Calculated properties

orthorhombic Li₂Si₃O₇ (lithium trisilicate) (Pbcm, no. 57), under uniaxial strain of -1.6% in the [100] direction | r2SCAN | theoretical smallest direct gap 6.095 eV
tetragonal Al₂Te₃ (aluminum telluride) (I4₁md, no. 109), under uniaxial strain of +2.4% in the [110] direction | SG4 | theoretical smallest direct gap 1.703 eV; vs experiment: unstrained Al2Te3 (wurtzite, P63mc): optical gap 2.2 eV (300 K)
C5H8N4O4 (Cc), at 6 GPa | r2SCAN+D4 | theoretical smallest direct gap 3.416 eV
orthorhombic Cu₂CdSiS₂Se₂ (Fmm2, no. 42) | HSE06 | theoretical smallest direct gap 1.919 eV | hole mass (harmonic mean over directions) 0.505 m_e
rhombohedral CsCl₃ (R3̄m, no. 166) | DD-r2SCANH | theoretical smallest direct gap 6.466 eV
Al2SSe2 (Cc), +1% uniaxial strain along [001] | DD-RSH-CAM | theoretical smallest direct gap 4.163 eV
monoclinic CsInSe₂ (C2/c, no. 15) | DD-r2SCANH | theoretical smallest direct gap 3.772 eV
CdAl2GeO6 (P-3m1) | HSE06+D3(BJ) | theoretical smallest direct gap 0.405 eV
rhombohedral Be₂Zn₂STe₃ (R3m, no. 160) | HSE06 | theoretical smallest direct gap 1.697 eV | shear modulus (Hill average) 34.48 GPa | Young's modulus (Hill average) 86.53 GPa | elastic constant C11 108.5 GPa | elastic constant C12 33.70 GPa | elastic constant C13 30.02 GPa
orthorhombic Ge₂H₆O₂S (Cmcm, no. 63) | DD-r2SCANH | theoretical smallest direct gap 6.104 eV
tetragonal Na₂Li₂SeTe (P4mm, no. 99) | HSE06 | theoretical smallest direct gap 2.877 eV
tetragonal calcium tungstate, shear strain of +6.75% between the [110] and [001] directions | PBEsol | theoretical smallest direct gap 3.974 eV
wurtzite magnesium selenide (P6₃mc, no. 186) | PBEsol | theoretical smallest direct gap 2.523 eV; vs experiment: MgSe (zinc blende, F-43m): band gap 4.05 eV (300 K)
monoclinic GaAlO₃ (P2/m, no. 10) | HSE06 | theoretical smallest direct gap 4.173 eV; vs experiment: GaAlO3 (alloy, R-3c): band gap 6.45 eV (film, XPS energy-loss onset)
monoclinic MgZrSi₂O₇ (C2, no. 5) | evGW0@PBEsol | theoretical smallest direct gap 7.474 eV
orthorhombic Si₂CN₄ (Aea2, no. 41), under uniaxial strain of -1% in the [010] direction | HSE06 | theoretical smallest direct gap 5.881 eV | hole mass (harmonic mean over directions) 1.767 m_e | energy relative to the unstrained cell 1.518 meV/atom | uniaxial stress, positive in tension -3.586 GPa